Simulation summary

Experiment gives unstrained Ge (4-layer polytype, P63/mmc) a highest zone-centre phonon of 299 cm⁻¹ (powder, Raman). We ran DFT (PBEsol) on lonsdaleite Ge (+1.5% biaxial strain in the (0001) plane, other dimensions held) (remark: doubtful; without LO-TO splitting) and found that its highest Γ-point phonon frequency is 285 cm^-1.
Experimentally, Si3N4 (P31c) at ambient pressure has an optical gap of 5.6 eV (powder, diffuse reflectance edge). When alpha-Si3N4 (at 1.5 GPa) is calculated with optB88-vdW, the calculated direct gap Eg,dir is 4.799 eV.
In experiments on NdB6 (Pm-3m), the ordered moment is 1.74 μB (for Nd, roughly). When NdB6 (Pm-3m) is calculated with DFT-LDA, the near-Fermi-level density of states (DOS, window half-width ≈ 0.2 eV) is 2.003 states/eV per atom, the DOS spin polarization near EF is 96.16 % and the maximum atom-resolved spin moment is 3.245 μ_B.
We ran DFT (PBE) on Hf1 O8 Sn3 (P2/m) and found that its ΔHf is -2.1 eV/atom.
We ran DFT (PBEsol) on Ge2 N2 O1 (Cmc21) and found that its K0 is 80 GPa.
When ordered InTe0.25Se0.5S0.25 (P3m1) is calculated with DFT-LDA (remark: doubtful: it includes the strain energy of another functional's geometry), the ΔHf is -0.4 eV/atom.
We ran WC on ordered CdSe0.75Te0.25 (Cm) and found that its mh* (harmonic average over directions) is 0.131 m₀.
We ran r2SCAN meta-GGA on Au3CuSn4 (P2/m) and found that its ΔHf is -0.1 eV/atom.